Simulation summary

hexagonal close-packed Li | PET-OMat-S (machine-learned potential) | volume: 20.1 Å³/atom [measured: volume 21.34 Å³/atom (78 K, diffraction)]
Si4TiV [Amm2] | PET-OMat-S (machine-learned potential) | volume: 13.7 Å³/atom
GePdPtSi [Pmn2_1], under uniaxial strain of -1% in the [001] direction | SevenNet-0 (machine-learned potential) | volume: 16.0 Å³/atom
CoCuHf2Sn2 [P3m1] | DFT (PBEsol) | volume: 17.8 Å³/atom
AlB3N3P [P3m1] | PBE+D3(BJ) | volume: 8.3 Å³/atom
BiSbTe3 [R3m], under uniaxial strain of +0.75% in the [1-100] direction | PET-OMAD-S+D3(BJ) (machine-learned potential) | volume: 30.6 Å³/atom
Ba2BiPbS6 [C2/m] | SevenNet-l3i5 (machine-learned potential) | volume: 28.0 Å³/atom
GePt6Si2 [P31m] | DFT (PBEsol) (remark: doubtful: the cell's symmetry or starting geometry may have kept it from a lower structure) | volume: 14.6 Å³/atom
rhombohedral FeLaO3 [R-3c] | DFT (PBEsol) | volume: 11.8 Å³/atom [measured: FeLaO3 (Pnma): volume 12.14 Å³/atom (275 K, diffraction)]
ordered Ge0.25Si0.75O2 [P321], P321 configuration, 12% heteroatomic pairs | r2SCAN meta-GGA | volume: 16.2 Å³/atom
ordered Zr0.5Ti0.5O2 [P-4m2] | PBEsol+U | volume: 10.5 Å³/atom
MnSe2Zn [C2/m], -2% (001) biaxial strain | DFT (PBEsol) | volume: 18.2 Å³/atom
Ni [Fm-3m] | DFT (PBEsol) | volume: 10.4 Å³/atom [measured: volume 10.94 Å³/atom (diffraction)]
Nb3S4Se4Ta [P3m1] | GFN1-xTB (tight binding) | volume: 16.9 Å³/atom
Mo2S7SeW2 [Cm], +2% (100) biaxial strain | GFN1-xTB (tight binding) | volume: 18.1 Å³/atom
SiO2 [C2221], +3% uniaxial strain along [001] | BKS (force field) | volume: 15.4 Å³/atom [measured: unstrained SiO2 (C2221): volume 15.08 Å³/atom (diffraction)]
N2TaW [P3m1], +1.6% (0001) biaxial strain | PET-OMAD-S (machine-learned potential) | volume: 12.5 Å³/atom
CGe6Sn [P3m1], under uniaxial strain of +2% in the [0001] direction | GFN1-xTB (tight binding) | volume: 22.0 Å³/atom
B3GaSb4 [Amm2] | DFT (PBEsol) | volume: 20.4 Å³/atom
BaO15Sr2V6 [C2] | PBE+U | volume: 12.6 Å³/atom
ordered Hg0.5Zn0.5S [P6_3mc] | Stillinger-Weber (force field) | volume: 22.3 Å³/atom
tetragonal perovskite O3PbTi, pressurized to 7.5 GPa | DFT (PBEsol) | volume: 11.7 Å³/atom [measured: O3PbTi (P4mm) at ambient pressure: volume 12.67 Å³/atom (158 K, diffraction)]
Ni3Ag3Al2 [Pmm2], +1% biaxial strain in the (001) plane | DFT (PBE) | volume: 14.3 Å³/atom
O3SiZn [Imm2], under uniaxial strain of +2.4% in the [100] direction | DFT (PBEsol) | volume: 8.9 Å³/atom [measured: unstrained O3SiZn (C2/c): volume 11.05 Å³/atom (diffraction)]
ordered Ge0.5625Si0.4375 [Pm] | WC | volume: 21.9 Å³/atom
ordered In0.25Ga0.75S [P3m1], +2% (0001) biaxial strain | rev-vdW-DF2 | volume: 23.6 Å³/atom
LaO3Y [P-3m1] | MACE-MPA-0+D3(BJ) (machine-learned potential) | volume: 14.9 Å³/atom
Co [Fmmm] | DFT (PBE) (remark: not the ground state) | volume: 11.0 Å³/atom [measured: Co (Fm-3m): volume 11.17 Å³/atom (diffraction)]
CaP2Zn2 [P-3m1] | DFT-LDA | volume: 18.0 Å³/atom [measured: volume 19.31 Å³/atom (diffraction)]
BiFTe [P6_3mc] | PBEsol+D3(BJ) | volume: 25.2 Å³/atom
MoSi2-type CuHf2 [I4/mmm] | PET-OMAD-S (machine-learned potential) | volume: 18.2 Å³/atom [measured: volume 18.64 Å³/atom (diffraction)]
LuO3Y [R3c], under uniaxial strain of -0.75% in the [11-20] direction | PET-MAD-S 1.6+D3(BJ) (machine-learned potential) | volume: 13.9 Å³/atom